HfTiN2 (Pmma) was studied in PET-OMAD-S (machine-learned potential), where its lowest ω_opt(Γ) (< 0 if imaginary) equals 147.3 cm-1.
Ca2Cu3Ga (Cm) was studied in GGA-PBEsol, where its heat of formation equals -0.21 eV atom⁻¹.
Within GGA-PBEsol, LaTiNiAs2 (I-4m2) is found to have a lowest ω_opt(Γ) (< 0 if imaginary) of 82.53 cm-1.
Within GGA-PBEsol, HfTi2Ir9 (P-3m1) is found to have a heat of formation of -0.75 eV atom⁻¹.
Cd3ZnS3Se (R3m) was studied in r²SCAN, where its orientationally averaged effective hole mass (harmonic average) equals 0.365 m_0.
Sr4SnTe5 (R-3m) was studied in OFR2, where its calculated VBM–CBM gap equals 1.60 eV.
Zn2Sn3O8 (C2/m) was studied in r²SCAN, where its relative permittivity εr (electronic contribution, averaged over directions) equals 3.938 and its directionally averaged long-wavelength refractive index equals 1.984.
MgZn2SSe2 (I-4m2) was studied in PET-OMAD-S (machine-learned potential), where its C44 equals 27.42 GPa, its VRH Poisson's ratio equals 0.334, its longitudinal acoustic velocity (polycrystalline average) equals 4.588 km s⁻¹, its shear sound speed (polycrystalline) equals 2.292 km s⁻¹ and its Debye temperature from elastic constants equals 271.5 K.
Mg2ZnO3 (I4/mmm) (+2.4% [110] uniaxial strain) was studied in GGA-PBEsol, where its lowest ω_opt(Γ) (< 0 if imaginary) equals 139.6 cm-1, its direction-averaged lattice contribution to the thermal conductivity at 300 K equals 16.07 W m⁻¹ K⁻¹, its lattice thermal conductivity κ⊥ (normal to c) at 300 K equals 18.17 W m⁻¹ K⁻¹ and its average lattice thermal conductivity of the isotopically pure crystal at 300 K equals 16.46 W m⁻¹ K⁻¹.
Within GGA-PBEsol, RuNi7 (Fm-3m) is found to have an incompressibility of 239 GPa.
Within PET-MAD-S 1.6 (machine-learned potential), CsLiCdS2 (P3m1) is found to have a Hill shear modulus of 19.64 GPa, a VRH-averaged elastic modulus E of 49.57 GPa, a C11 of 58.62 GPa, a C12 of 22.60 GPa, a C13 of 19.89 GPa and a C33 of 70.85 GPa.
D022 TaAl3 (under biaxial strain of +2% in the (001) plane) was studied in BEEF-vdW, where its cell volume per atom equals 16.4 Å³/atom. Measurements on unstrained TaAl3 (I4/mmm) find a volume of 15.75 Å³/atom (293 K, diffraction).
Ga2O3 (Pbcn) (+2% [001] uniaxial strain) was studied in GGA-PBEsol, where its E(ε) − E(0) equals 3.124 meV per atom and its applied uniaxial stress (σ > 0 for tension) equals 5.203 GPa.
BaNiS3 (P6_3/mmc) was studied in r²SCAN, where its cell volume per atom equals 21.7 Å³/atom.
Within r²SCAN, Cs5H3F2 (C2/m) (under biaxial strain of -2.4% in the (001) plane) is found to have a largest Cs–ligand distance in the first coordination shell of 3.175 Å and a relative change in the (001) interplanar spacing of 1.733 %.
Within HSE, Ta6AgPd3 (Amm2) is found to have a cell volume per atom of 16.9 Å³/atom.